{"formula": "Cr4Pt3Ge", "sg": "P4/mmm", "xc": "PBE", "net magnetic moment [μB per atom]": 0.00}
{"formula": "KCrCl3", "sg": "C2/c", "xc": "r2SCAN+U", "density [g/cm³]": 2.66, "energy above competing phases [meV/atom]": -2}
{"formula": "LiCaN2", "sg": "P63/mmc", "xc": "PBE", "density [g/cm³]": 2.69, "energy above competing phases [meV/atom]": 43, "cohesive energy [eV/atom]": 3.97, "states at Fermi level [per eV per atom]": 0.29}
{"formula": "TiCuBe", "sg": "Imma", "xc": "r²SCAN", "bulk modulus [GPa]": 140}
{"formula": "PbMn2ZrO6", "sg": "Pmc21", "case": "transition: Curie", "xc": "PBE", "energy of disordered spins above the order [meV per spin]": 54, "share of their size that disordered spins keep [%]": 95, "change of pressure as the spins disorder [GPa]": -1.4}
{"formula": "Y6Co6Ni16Al", "sg": "Fm-3m", "xc": "r²SCAN", "largest atomic moment [μB]": 1.85, "magnetisation [T]": 0.38, "size of the spin polarisation at Fermi level [%]": 31, "lead of parallel spins over the best other order [meV per magnetic atom]": 33}
{"formula": "Cs3CdCl5", "sg": "I4/mcm", "xc": "r2SCAN+rVV10", "density [g/cm³]": 3.69, "energy above competing phases [meV/atom]": 28, "cohesive energy [eV/atom]": 3.19}
{"formula": "CrI2", "sg": "P-31m", "xc": "r2SCAN+rVV10", "density [g/cm³]": 5.46, "energy above competing phases [meV/atom]": 63, "cohesive energy [eV/atom]": 2.75, "states at Fermi level [per eV per atom]": 0.48, "measured": "CrI2 (phase not stated): density = 5.1 g/cm³ (298 K), cohesive energy = 2.65 eV per atom (heats of formation)"}
{"formula": "CaMnNi4", "sg": "F-43m", "xc": "r²SCAN", "largest atomic moment [μB]": 4.21, "magnetisation [T]": 0.91, "size of the spin polarisation at Fermi level [%]": 60, "lead of parallel spins over the best other order [meV per magnetic atom]": 30}
{"formula": "Rb3VO4", "sg": "Pmn21", "xc": "r²SCAN", "formation energy [eV per atom]": -2.29}
{"formula": "BiTaSe3", "sg": "Pma2", "xc": "PBE", "formation energy [eV per atom]": -0.56}
{"formula": "Li3SF", "sg": "Pm-3m", "xc": "HSE06", "computed band gap [eV]": 5.74}
{"formula": "LiRe2N4", "sg": "Pnnm", "xc": "r²SCAN", "formation energy [eV per atom]": -0.23}
{"formula": "GeO2", "sg": "Imma", "xc": "HSE06", "volume [Å³ per atom]": 14.8, "measured": "GeO2 (P42/mnm): volume = 9.23 Å³/atom (diffraction)"}
{"formula": "Rb2MnPtF6", "sg": "I4/mmm", "xc": "r2SCAN+U", "density [g/cm³]": 5.16, "energy above competing phases [meV/atom]": 176}
{"formula": "SnTe2S6", "sg": "P-3", "case": "spin-unpolarized", "xc": "PBE", "formation energy [eV per atom]": -0.09}
{"formula": "Bi3O4Br", "sg": "P2/c", "xc": "r2SCAN+rVV10", "volume [Å³ per atom]": 19.2, "measured": "Bi3O4Br (Pnna): volume = 19.23 Å³/atom (diffraction)"}
{"formula": "Rb2NaAgTe2", "sg": "Pccm", "xc": "PBE", "volume [Å³ per atom]": 35.9}
{"formula": "Rb3TlY2O6", "sg": "C2/m", "xc": "r²SCAN", "density [g/cm³]": 5.97, "energy above competing phases [meV/atom]": 22, "cohesive energy [eV/atom]": 4.79}
{"formula": "CsNaHfF6", "sg": "R3", "xc": "HSE06", "volume [Å³ per atom]": 20.5}
{"formula": "Lu3ScO6", "sg": "R-3", "xc": "HSE06, of the electrons alone, at long wavelengths", "refractive index": 1.917, "birefringence": 0.020}
{"formula": "Heusler Ru2TiAl", "sg": "Fm-3m", "xc": "r²SCAN", "net magnetic moment [μB per atom]": 0.00}
{"formula": "Cs2TiP2", "sg": "Ibam", "xc": "PBE", "net magnetic moment [μB per atom]": 0.00}
{"formula": "Mg2MnMoO6", "sg": "R3", "xc": "r2SCAN+U+rVV10", "largest atomic moment [μB]": 4.09, "magnetisation [T]": 0.00, "lead of parallel spins over the best other order [meV per magnetic atom]": -6}